How well do first-principles methods describe fcc Yb (Fm-3m)?

### Lattice constant a
| source | value | notes |
|---|---|---|
| r²SCAN | 5.373 Å | calculated |
| lab | 5.48 Å | ccp, 298 K |
| lab | 5.486 Å | - |
| lab | 5.49 Å | 293 K |

### Density
| source | value | notes |
|---|---|---|
| r²SCAN | 7.41 g/cm³ | calculated |
| lab | 6.97 g/cm³ | fcc, 298 K |
| lab | 6.966 g/cm³ | 298 K |

### Band gap
| source | value | notes |
|---|---|---|
| GGA-PBEsol | 0.00 eV | calculated |
| RPBE | 0.00 eV | calculated |
| lab | 0 eV | a metal, no gap |

### Volume
| source | value | notes |
|---|---|---|
| r²SCAN | 38.78 Å³/atom | calculated |
| PET-OMat-S (machine-learned potential) | 29.66 Å³/atom | calculated |
| lab | 41.28 Å³/atom | diffraction |